{"compound": "NiZr2", "space_group": "I4/mcm, #140", "measured": "volume 18.47 Å³/atom (diffraction)", "method": "DFT (PBEsol)", "volume per atom [Å3/atom]": 18}